Calculated properties

Task: estimate the r2SCAN result for Sr3RuFe2S9 [P-3m1, No. 164] (remark: doubtful).
Answer: average volume per atom 20.8 Å3/atom

Q: What does PBEsol give for Mg2PbZnSe4 [Pm]?
A: The heat of formation is -0.79 eV atom⁻¹.

Task: estimate the TM result for LaCrH6 [R-3m, No. 166].
Answer: largest atomic spin magnetic moment 2.754 μ_B

Q: What does PBEsol give for PtCuAl6 [P4/mmm] (at 12 GPa)?
A: The average volume per atom is 13.7 Å3/atom.

Task: estimate the MN15 result for Ag2GeS3 [Cc, No. 9] ((001)-plane biaxial strain: -3%).
Answer: calculated bandgap energy 3.06 eV
In the lab, unstrained Ag2GeS3 (Cmc21) shows a band gap of 2.04 eV (powder, UV-vis diffuse reflectance).

Task: estimate the LDA result for SrCaAu2Al2 [P-3m1, No. 164].
Answer: D(E) averaged from about 0.2 eV below to about 0.2 eV above EF 0.622 states/eV per atom

Q: What does r2SCAN give for NaCuI6 [P-1, No. 2]?
A: The calculated minimum direct band gap is 0.504 eV.

Q: What does PBEsol give for In2Sn7 [P-31m, No. 162] ((0001)-plane biaxial strain: +0.5%) (remark: doubtful)?
A: The strain energy is 0.654 meV per atom.